First-principles data

Calculations on α-BaHfP2O8 (uniaxially strained by -0.75% along [001]) with GLLB-SC yield a calculated band gap of 8.4 eV. With OFR2, we obtain for Ge4SnC3 in P3m1 a volume of 16 Å³ per atom. Calculations on rhombohedral LaAlO3 (-1.5% biaxial strain parallel to (0001)) with DFT (r2SCAN) yield a volume of 11 Å³ per atom. Experimentally, unstrained LaAlO3 (R-3c) has a volume of 10.85 Å³/atom (diffraction). Calculations on HfFeNiSi2 in I-4m2 with optPBE-vdW (remark: without LO-TO splitting) yield a top optical phonon of 507 cm⁻¹. With DFT-PBEsol, we obtain for Cd6TeSe5 in Cm (remark: doubtful: the gap is so narrow that the bands may be inverted) a mean electron mass of 0.04 electron masses. With DFT (r2SCAN), we obtain for AlSbAs2 in Cm (remark: doubtful) a mean Fermi velocity of 10.77 10⁵ m/s. With DFT-PBEsol, we obtain for Ti3Ni2Ga in P4/mmm a volume of 14 Å³ per atom. Calculations on fluorite-type SnO2 in Fm-3m with SCAN yield an energy relative to the Cc structure of -253.2 meV/atom. Calculations on Na2AgCl3 in Immm (-1% biaxial strain in the (001) plane) with r2SCAN+rVV10 yield a volume of 21 Å³ per atom. Calculations on Ta3Mo5 in P4/mmm with hybrid DFT (HSE06) yield a calculated band gap of 0.0 eV. With r2SCAN+D3(BJ), we obtain for CaGeAs2O8 in C2/m a volume of 12 Å³ per atom. Calculations on Ca3PbF8 in Pm-3m with DFT-PBEsol yield a birefringence (extraordinary less ordinary index) of 0.000. With HSE06+D3, we obtain for SrOBr in C2/m a calculated band gap of 5.1 eV. Calculations on Cd5S4Se in Cm with DFT (r2SCAN) (remark: without LO-TO splitting) yield a top optical phonon of 291 cm⁻¹. With DFT (r2SCAN), we obtain for Bi4O7 in P-1 (+1.5% biaxial strain parallel to (100)) a lowest optical phonon at the zone centre (negative if imaginary) of 45.81 cm⁻¹, a mean electronic relative permittivity of 6.013 and a long-wavelength refractive index (mean over directions) of 2.452. With MS-B86bl, we obtain for Ta2W2Mo in C2/m a density of states within about 0.2 eV of the Fermi level of 0.485 states/eV per atom.